Simulation summary

compound & space group & case & method & remark & result & observed \\
\hline
Ta₂HfMoP₄ & P3m1 & at the lattice parameters of Ta₂NbMoP₄ & DFT (r2SCAN) & - & calculated band gap E_g 0.0 eV & - \\
Sn2PtSeS5 & Cm & - & rVV10 & - & mean atomic volume 23 Å³/atom & - \\
Al₄PAs₃ & Pmm2 & - & PET-OMat-S (machine-learned potential) & without LO-TO splitting & ω_max(Γ) 405 cm^-1 & - \\
RbTaSI2Cl2 & C2 & - & DFT-LDA & - & mean atomic volume 31 Å³/atom & - \\
CdThBr6 & C2/m & - & r2SCAN+D3(BJ) & - & electron band mass 0.62 m0 & - \\
beta-GaS & P63/mmc & +0.75% uniaxial strain along [0001] & r2SCAN+D3(BJ) & - & mean atomic volume 22 Å³/atom & unstrained GaS (P63/mmc): volume 21.57 Å³/atom (diffraction) \\
clausthalite (PbSe) & - & (110)-plane biaxial strain: -0.5% & rVV10 & - & lowest optical-branch frequency at the BZ center (negative for an imaginary mode) 40.07 cm^-1 & - \\
K₃Ta₂BiO₉ & P3̄m1 & (0001)-plane biaxial strain: +0.75% & HISS & - & calculated E_g^dir 4.472 eV; strain energy 1.655 meV atom⁻¹; mean in-plane normal stress in the tension-positive convention 2.721 GPa & - \\
ZrGe & P6₃/mmc & - & OFR2 & - & electronic DOS in a window of about ±0.2 eV centered on the Fermi energy 0.348 states/eV per atom; mean magnitude of the group velocity on the Fermi surface 4.694 10⁵ m/s; energy relative to the Fm3̄m phase 177.6 meV atom⁻¹ & - \\
NbNi₂ & Fmmm & - & DFT (r2SCAN) & - & electronic DOS in a window of about ±0.4 eV centered on the Fermi energy 0.539 states/eV per atom & - \\
MgScS₂ & R3̄m & - & DFT (r2SCAN) & - & unit cell dimension a 3.639 Å; lattice parameter c 18.51 Å; ρ_calc 3.131 g cm⁻³; mean nearest-neighbour distance 2.594 Å & - \\
3R-NbS2 & R3m & - & optB88-vdW & without LO-TO splitting & ω_max(Γ) 376 cm^-1 & highest zone-centre phonon 450 cm⁻¹ (3-layer polytype, Raman spectroscopy) \\
Zr4NiGa & I422 & - & DFT (PBEsol) & - & mean atomic volume 19 Å³/atom & - \\
Ti3WC2As2 & P3m1 & - & DFT (PBEsol) & - & B_0 205 GPa & - \\
La₂YCu₃O₆ & C2/m & - & SevenNet-0+D3(BJ) (machine-learned potential) & - & mean atomic volume 17 Å³/atom & - \\
CsBr₂ & C2/m & - & DFT (PBEsol) & without LO-TO splitting & ω_max(Γ) 222 cm^-1 & - \\
Ca₂ZrFeO₆ & Fm3̄m & - & DFT (r2SCAN) & - & ρ_calc 4.411 g cm⁻³; mean nearest-neighbour distance 2.086 Å; unit cell dimension a 7.866 Å; ⟨d⟩ from the Ca site to its 12 NNs 2.782 Å & - \\
CuIn2AsSe2 & I-4m2 & -1.5% biaxial strain in the (001) plane & MS2 & - & calculated band gap E_g 0.0 eV & - \\
MgHg₂ZnTe₄ & P3m1 & - & hybrid DFT (HSE06) & - & calculated E_g^dir 0.860 eV & - \\
Hf₆Nb₂CrIn₃ & Cmmm & - & DFT-LDA & - & electronic DOS in a window of about ±0.4 eV centered on the Fermi energy 0.913 states/eV per atom & - \\
Zn₃In & R3̄m & - & DFT-LDA & - & electronic DOS in a window of about ±0.2 eV centered on the Fermi energy 0.312 states/eV per atom; mean magnitude of the group velocity on the Fermi surface 12.27 10⁵ m/s & - \\
BaSrAuSb & F4̄3m & - & hybrid DFT (HSE06) & - & B_0 35 GPa & - \\
Ti₆HfAl & P6̄m2 & +1% biaxial strain in (0001), no Poisson relaxation & PET-OMat-S (machine-learned potential) & - & strain energy 2.406 meV atom⁻¹; mean in-plane normal stress in the tension-positive convention 2.196 GPa & - \\
Pt₃Se₄Te₂ & P3m1 & at a pressure of 1 GPa & r2SCAN+D3(BJ) & - & unit cell dimension a 3.847 Å; lattice parameter c 15.05 Å; ρ_calc 9.954 g cm⁻³; mean nearest-neighbour distance 2.570 Å; minimum first-shell distance around Se 2.538 Å; maximum first-shell Se–neighbour separation r_max 2.564 Å & - \\